Computed values

compound	symmetry	system	functional	bulk modulus [GPa]	measured
HfTaC₂	P4/nmm	periodic 2/2 multilayer	PBEsol	295	-
ordered AlP₀.₂₅As₀.₂₅Sb₀.₅	I4̄2m	-	PBEsol	64	-
Ca₃GeAs	Pm3̄m	-	PW91	33	-
ordered Rb₀.₇₅K₀.₂₅Cl	Pm3̄m	-	PBE	16	Rb0.75K0.25Cl (alloy, rock salt, Fm-3m): bulk modulus = 16.49 GPa (single crystal, 300 K, adiabatic, resonance)
zincblende ZnO	-	at a pressure of 6 GPa	PET-OMAD-S (machine-learned potential)	169	ZnO (wurtzite (B4), P63mc): bulk modulus = 136 GPa (powder, 300 K, high-pressure XRD)
Zr₃NbC₄	Pm3̄m	-	PBEsol	257	-
ZrAl₂	P6/mmm	-	PBEsol	113	-
fluorite-type AuGa₂	-	-	r²SCAN	85	-